At the DFT (PBE) level, LiZrNbAg (space group Pmm2) (+1% biaxial strain in the (100) plane) shows a lattice constant a of 2.756 Å, a lattice constant b of 4.496 Å, a lattice constant c of 11.97 Å, a density of 6.694 g/cm³, a mean distance to the nearest neighbour of 2.696 Å and a shortest distance from Li to its first shell of neighbours of 2.626 Å.
According to DFT (PBEsol), HfNbO4 (space group P-4m2) has a lattice constant a of 3.543 Å, a lattice constant c of 5.037 Å, a density of 8.810 g/cm³, a mean distance to the nearest neighbour of 2.048 Å, a shortest distance from Hf to its first shell of neighbours of 2.058 Å and a longest distance from Hf to its first shell of neighbours of 2.058 Å.
At the DFT (r2SCAN) level, Sc3InAl2N6 (space group C2) shows a lattice constant a of 5.392 Å, a lattice constant b of 9.281 Å, a lattice constant c of 5.404 Å, a density of 5.051 g/cm³, a mean distance to the nearest neighbour of 2.126 Å and a β of the conventional cell of 109.5 °.
According to DFT (PBE), GaAlN2 (space group P3m1) has a lattice constant a of 3.174 Å, a lattice constant c of 5.146 Å, a density of 4.614 g/cm³, a mean distance to the nearest neighbour of 1.923 Å, a shortest distance from Al to its first shell of neighbours of 1.910 Å and a longest distance from Al to its first shell of neighbours of 1.922 Å.
At the DFT (PBEsol) level, ScBa2NbO6 (space group P4/mmm) (+3% biaxial strain in the (001) plane) shows a lattice constant a of 4.222 Å, a lattice constant c of 8.135 Å, a density of 5.824 g/cm³, a mean distance to the nearest neighbour of 2.196 Å, a shortest distance from Nb to its first shell of neighbours of 1.916 Å and a longest distance from Nb to its first shell of neighbours of 2.111 Å.
At the DFT (PBEsol) level, BaZrPb2Se7 (space group Imma) (at 1.5 GPa) shows a lattice constant a of 8.541 Å, a lattice constant b of 9.453 Å, a lattice constant c of 15.87 Å, a density of 6.199 g/cm³, a mean distance to the nearest neighbour of 2.800 Å and a shortest distance from Se to its first shell of neighbours of 2.699 Å.
At the DFT (PBEsol) level, ordered Ta0.5Nb0.5C (space group Cm) (+1% uniaxial strain along [001]) shows a lattice constant a of 16.32 Å, a lattice constant b of 3.138 Å, a lattice constant c of 5.496 Å, a density of 11.21 g/cm³, a mean distance to the nearest neighbour of 2.217 Å and a shortest distance from C to its first shell of neighbours of 2.210 Å.
According to PBE+D3(BJ), ordered WS1.5Se0.5 (space group Pm) has a lattice constant a of 5.515 Å, a lattice constant b of 3.187 Å, a lattice constant c of 6.401 Å, a density of 8.359 g/cm³, a mean distance to the nearest neighbour of 2.428 Å and a β of the conventional cell of 106.6 °.
At the DFT (LDA) level, YScAl2N4 (space group P2/m) shows a lattice constant a of 5.286 Å, a lattice constant b of 3.094 Å, a lattice constant c of 5.361 Å, a density of 4.904 g/cm³, a mean distance to the nearest neighbour of 2.126 Å and a β of the conventional cell of 109.7 °.
According to DFT (PBE), Y2Sc4AlN7 (space group Imm2) (+3% uniaxial strain along [100]) has a lattice constant a of 3.330 Å, a lattice constant b of 4.596 Å, a lattice constant c of 22.63 Å, a density of 4.628 g/cm³, a mean distance to the nearest neighbour of 2.256 Å and a shortest distance from N to its first shell of neighbours of 2.166 Å.
According to DFT (PBE), BaSrOSe (space group P4/mmm) has a lattice constant a of 4.178 Å, a lattice constant c of 6.312 Å, a density of 4.822 g/cm³, a mean distance to the nearest neighbour of 2.954 Å, a shortest distance from O to its first shell of neighbours of 2.954 Å and a longest distance from O to its first shell of neighbours of 3.156 Å.
According to DFT (PBE), NaBa3Ru2O9 (space group P63/mmc) (remark: not the ground state) has a lattice constant a of 5.912 Å, a lattice constant c of 14.69 Å, a density of 5.835 g/cm³ and a mean distance to the nearest neighbour of 2.146 Å. Measurements on it find a = 5.873, c = 14.468 Å (293 K, diffraction).